Computed values

LaRh3Pt2 (P6/mmm) by r²SCAN → G 81.2 GPa, Young's modulus 213 GPa, Poisson's ratio 0.31, theoretical density 13 g cm⁻³, modulus of hydrostatic compression 188 GPa, A_U 0.23
L10 PtCr by r²SCAN → G 130 GPa, Young's modulus 319 GPa, Poisson's ratio 0.23, theoretical density 14.4 g cm⁻³, modulus of hydrostatic compression 196 GPa, A_U 0.41
1111-type FeCaAsF by r²SCAN → G 42.0 GPa, Young's modulus 105 GPa, Poisson's ratio 0.26, theoretical density 4.79 g cm⁻³, modulus of hydrostatic compression 71.2 GPa, A_U 0.19 [measured: density 4.89 g/cm³ (ZrCuSiAs type, single crystal, X-ray density); FeCaAsF (Cmme): bulk modulus 89.4 GPa (powder, 40 K, synchrotron XRD in helium)]
AlAg2BaF8 (#2) by r²SCAN → G 19.2 GPa, Young's modulus 50.9 GPa, Poisson's ratio 0.33, theoretical density 5.48 g cm⁻³, modulus of hydrostatic compression 41.3 GPa, A_U 3.3
Pd2MgSc (#123) by r²SCAN → G 37.4 GPa, Young's modulus 101 GPa, Poisson's ratio 0.35, theoretical density 6.94 g cm⁻³, modulus of hydrostatic compression 109 GPa, A_U 0.77
Sr2RhAl (R3m) by r²SCAN+rVV10 → G 9.2 GPa, Young's modulus 25.0 GPa, Poisson's ratio 0.36, theoretical density 3.87 g cm⁻³, modulus of hydrostatic compression 26.6 GPa, A_U 2.5
C14H13Ag2NO5P2 (#2) by r²SCAN+rVV10 → G 4.4 GPa, Young's modulus 11.8 GPa, Poisson's ratio 0.36, theoretical density 2.30 g cm⁻³, modulus of hydrostatic compression 12.7 GPa, A_U 6.2
Au2CoY8 (#12) by r²SCAN → G 25.7 GPa, Young's modulus 66.9 GPa, Poisson's ratio 0.30, theoretical density 6.58 g cm⁻³, modulus of hydrostatic compression 55.6 GPa, A_U 0.50
Tl3Ba2US6 (C2/m) by r²SCAN+rVV10 → G 17.0 GPa, Young's modulus 43.9 GPa, Poisson's ratio 0.29, theoretical density 6.13 g cm⁻³, modulus of hydrostatic compression 34.3 GPa, A_U 1.2
Hf4InGeN2 (P-6m2) by r²SCAN → G 90.3 GPa, Young's modulus 229 GPa, Poisson's ratio 0.27, theoretical density 12.1 g cm⁻³, modulus of hydrostatic compression 166 GPa, A_U 0.29
AgCa2 (#140) by r²SCAN → G 12.4 GPa, Young's modulus 32.6 GPa, Poisson's ratio 0.32, theoretical density 3.35 g cm⁻³, modulus of hydrostatic compression 30.1 GPa, A_U 0.09
CuPdV3 (#107) by r²SCAN → G 56.3 GPa, Young's modulus 151 GPa, Poisson's ratio 0.34, theoretical density 7.99 g cm⁻³, modulus of hydrostatic compression 159 GPa, A_U 1.4
MnAl2Sb2P6O24 (#148) by r²SCAN+U → G 56.2 GPa, Young's modulus 140 GPa, Poisson's ratio 0.24, theoretical density 3.61 g cm⁻³, modulus of hydrostatic compression 86.7 GPa, A_U 0.89
CoFe3 (#65) by r²SCAN → G 99.1 GPa, Young's modulus 254 GPa, Poisson's ratio 0.28, theoretical density 8.20 g cm⁻³, modulus of hydrostatic compression 195 GPa, A_U 0.55
low quartz (SiO2) by r²SCAN → G 44.2 GPa, Young's modulus 95.6 GPa, Poisson's ratio 0.08, theoretical density 2.63 g cm⁻³, modulus of hydrostatic compression 37.8 GPa, A_U 0.90 [measured: shear modulus 45 GPa (quartz, isotropic polycrystalline average), Young's modulus 76 GPa (quartz, single crystal, whisker, tensile along whisker axis), Poisson's ratio 0.084 (single crystal, Hill average of measured single-crystal constants), density 2.65 g/cm³ (α-quartz (low quartz)), bulk modulus 38 GPa (trigonal, polycrystal, 293 K)]
MnCo3B4 (Pm) by r²SCAN → G 142 GPa, Young's modulus 363 GPa, Poisson's ratio 0.27, theoretical density 7.30 g cm⁻³, modulus of hydrostatic compression 265 GPa, A_U 0.53